SG4 predicts that SnAlLaCa (Amm2) has a V/N of 29 Å³ per atom.
PBEsol gives PdS2 (Pnnm) (+1.2% biaxial strain in the (100) plane) a V/N of 17 Å³ per atom. In experiments on unstrained PdS2 (Pbca), the volume is 18.99 Å³/atom (diffraction).